Computed values

Q: What does r²SCAN+rVV10 give for ReNF$_5$ in P$\bar{1}$?
A: The theoretical lowest direct bandgap is 1.62 eV.

Task: estimate the r2SCAN result for Cu$_3$O$_4$ (copper oxide) in Fm$\bar{3}$m.
Answer: largest local moment 0.20 Bohr magnetons, μ$_{0M}$ 0.13 T, abs(P(E$_F$)) 65 % and energy advantage of parallel spin alignment over the best alternative arrangement 4.6 meV per magnetic atom

Q: What does HSE06 give for AlAuCs₂As₂ in Ibam, No. 72?
A: The theoretical lowest direct bandgap is 2.00 eV.

Task: estimate the r²SCAN+rVV10 result for Rb5Nb4VO15 in P1.
Answer: G 28 GPa and tensile modulus 73 GPa

Q: What does r2SCAN give for W3CrB2 in Fmm2 (no spin)?
A: The crystal density is 14.91 g/cm^3, the cohesive energy per atom is 6.85 eV/atom and the DOS at E$_F$ is 0.64 per eV per atom.

Task: estimate the r²SCAN+U result for VO$_2$ (vanadium oxide) in Imma.
Answer: largest local moment 0.86 Bohr magnetons, μ$_{0M}$ 0.35 T and abs(P(E$_F$)) 100 %

Task: estimate the r2SCAN result for TlPt$_2$S$_3$ (thallium platinum sulfide) in P$\bar{3}$m1.
Answer: ΔE$_f$ -0.55 eV/atom

Task: estimate the r²SCAN linear response result for CsNaMn$_2$As$_2$ (cesium sodium manganese arsenide) in P4/nmm (transition: Néel).
Answer: linear-response MFA antiferromagnetic transition temperature T_N 1093 K, Weiss constant θ from linear-response J$_{ij}$ -2016 K and magnon bandwidth from linear-response theory 129 meV

Task: estimate the r2SCAN result for Sr2NiIrO6 in R-3.
Answer: largest local moment 1.62 Bohr magnetons, μ$_{0M}$ 0.00 T and energy advantage of parallel spin alignment over the best alternative arrangement -7 meV per magnetic atom

Q: What does G0W0 from r²SCAN give for γ-Sr$_2$GeSe$_4$ (start: r²SCAN)?
A: The lowest direct r2SCAN+G0W0 bandgap is 3.32 eV and the E$_g$,dir − E$_g$ (G0W0 on r2SCAN) is 0.00 eV.
Measurements on it find a band gap of 2.0 eV (optical).

Task: estimate the r2SCAN result for LaB$_3$O$_6$ in P2$_1$.
Answer: net magnetization 0.00 μ_B/atom

Task: estimate the r2SCAN result for Cr$_2$(CN$_2$)$_3$ in C2/m.
Answer: largest local moment 2.47 Bohr magnetons, μ$_{0M}$ 0.00 T and energy advantage of parallel spin alignment over the best alternative arrangement -11 meV per magnetic atom

Q: What does HSE06 give for CuBr (copper bromide) in Cmcm?
A: The theoretical lowest direct bandgap is 1.82 eV.
Experiment gives CuBr (cubic, F-43m) a band gap of 2.94 eV (300 K, direct).

Q: What does r²SCAN+rVV10 give for PtRhTe$_2$I$_2$ in C2/m?
A: The crystal density is 7.74 g/cm^3, the energy relative to competing phases is 48 meV/atom and the cohesive energy per atom is 3.66 eV/atom.

Q: What does r²SCAN+rVV10 give for TlVMo$_3$S$_8$ (thallium vanadium molybdenum sulfide) in R$\bar{3}$m?
A: The dominant Raman peak position (shifts > 50 cm⁻¹) is 395 1/cm, the Raman efficiency of the most intense line above 50 cm⁻¹ is 2069.3 10⁻⁹ per cm and steradian, the total Raman dS/dΩ (non-LO modes with ω > 50 cm⁻¹) is 5553.5 10⁻⁹ per cm and steradian, the area fraction of the strongest peak in the Raman spectrum is 37 % and the highest Γ-point phonon frequency without LO–TO splitting is 474 1/cm.

Task: estimate the r2SCAN result for intermetallic Ti$_2$Fe$_5$ in P6/mmm.
Answer: largest local moment 2.81 Bohr magnetons, μ$_{0M}$ 1.12 T and abs(P(E$_F$)) 19 %

Q: What does PBE give for TbVB4 in Cmmm (remark: 4f moments left out)?
A: The net magnetization is 0.00 μ_B/atom.

Q: What does HSEsol give for RbAu2As in I41/amd?
A: The cell volume per atom is 33.1 Å3/atom.

Task: estimate the PBE result for intermetallic Sc$_6$RuPd$_2$ in P$\bar{6}$2m.
Answer: ΔE$_f$ -0.55 eV/atom

Task: estimate the AFQMC on cohesion (with the RPA's size correction) result for CsRb$_2$P (cesium rubidium phosphide) in Fm$\bar{3}$m.
Answer: atomisation energy per atom calculated with AFQMC 1.72 eV/atom and ratio of the correlation contribution to the total cohesive energy 73 %

Q: What does r2SCAN give for Ca$_3$Mn$_2$As$_2$F$_4$ in I4/mmm?
A: The crystal density is 4.22 g/cm^3, the energy relative to competing phases is -2 meV/atom and the cohesive energy per atom is 4.73 eV/atom.

Task: estimate the r2SCAN result for intermetallic Fe$_{11}$Co$_3$Rh$_2$ in Pm$\bar{3}$m.
Answer: crystal density 8.61 g/cm^3, energy relative to competing phases 30 meV/atom, cohesive energy per atom 4.92 eV/atom and DOS at E$_F$ 0.45 per eV per atom

Q: What does r²SCAN+rVV10 give for CrVO$_5$ (chromium vanadium oxide) in Pmn2$_1$?
A: The crystal density is 3.48 g/cm^3 and the cohesive energy per atom is 5.47 eV/atom.

Q: What does r2SCAN give for Th$_2$ONTe$_2$ in Immm?
A: The cell volume per atom is 23.8 Å3/atom.